Calculated properties

KPtO<sub>6</sub>I in P312, +1.5% (11-20) biaxial strain; hybrid DFT (HSE06); calculated bandgap energy 3.83 eV
Be<sub>5</sub>Sc intermetallic in P6/mmm; DFT (r2SCAN); compression modulus 111 GPa
ScPd<sub>4</sub>CuGa<sub>2</sub> intermetallic in P4/mmm; r2SCAN+D3(BJ)-ATM; cell volume per atom 14.7 Å³ per atom
LaFe2C2 in I4/mmm, +4.5% biaxial strain in the (001) plane; DFT (LDA); cell volume per atom 12.5 Å³ per atom
anatase-type zirconia, 4 GPa; WC; calculated E<sub>g</sub> (direct) 4.136 eV [measured: ZrO2 (monoclinic, P21/c) at ambient pressure: smallest direct gap = 5.3 eV (electron energy loss spectroscopy)]
CoPt<sub>5</sub>Cu<sub>6</sub> intermetallic in P-62m; MACE-MPA-0 (machine-learned potential); E<sub>f</sub> -0.10 eV/atom
La<sub>3</sub>Tl<sub>2</sub> intermetallic in Immm; DFT (PBEsol); cell volume per atom 31.3 Å³ per atom
titanium palladium platinum germanide Ti<sub>2</sub>PdPtGe<sub>2</sub> in P-4m2; optB88-vdW; calculated bandgap energy 0.75 eV
YPdAu4 in R3m; DFT (PBEsol) (remark: doubtful: the average over energy may be far from the value at the Fermi level itself, and can even change the other way); N(E) within ~0.2 eV of E<sub>F</sub> 0.476 states/eV per atom
Hf4AgZnN2 in P-6m2; hybrid DFT (HSE06); E<sub>f</sub> -0.93 eV/atom
Hf<sub>3</sub>Ti<sub>3</sub>Mo<sub>2</sub>WCu<sub>3</sub> in Imm2; r2SCAN+rVV10+SOC; N(E) within ~0.4 eV of E<sub>F</sub> 0.705 states/eV per atom
gold indium telluride AuInTe<sub>2</sub> in P1, +0.8% (001) biaxial strain; DFT (r2SCAN) (remark: without LO-TO splitting); highest phonon wavenumber at q = 0 (without LO–TO splitting) 190 cm^-1
IrCo<sub>7</sub> intermetallic in Fm-3m, at the lattice parameters of IrRh<sub>7</sub>; r2SCAN+rVV10; net magnetization 1.87 μ_B/atom
W<sub>2</sub>N (ditungsten nitride) in Pmmn; hybrid DFT (HSE06); cell volume per atom 11.9 Å³ per atom
tin silicide SnSi<sub>3</sub> in P-4m2, +3% strain applied along the [100] axis; GW (G₀W₀@r2SCAN); calculated E<sub>g</sub> (direct) 0.714 eV
3R-molybdenum diselenide, +1% strain applied along the [1-100] axis; HSE06+D3; lattice parameter c 19.57 Å; density ρ 6.945 g/cm^3; mean distance to the closest neighbouring atom 2.506 Å; shortest Mo nearest-neighbour distance 2.505 Å; longest Mo–neighbour distance in the first coordination sphere 2.514 Å; mean ε<sub>trans</sub> -0.242 % [measured: unstrained MoSe2 (3R, R3m): a = 3.292, c = 19.392 Å; unstrained MoSe2 (P63/mmc): density = 6.9 g/cm³]